Simulation summary

Within PBEsol, RbTaF6 [Fm-3m, #225] (ε_[111] = +3%, uniaxial) is found to have a volume of 26 Å³/atom.
Within HSEsol, rutile-type ZrO2 (at a pressure of 4 GPa) is found to have a volume of 12 Å³/atom. Experiment gives ZrO2 (P21/c) at ambient pressure a volume of 11.88 Å³/atom (diffraction).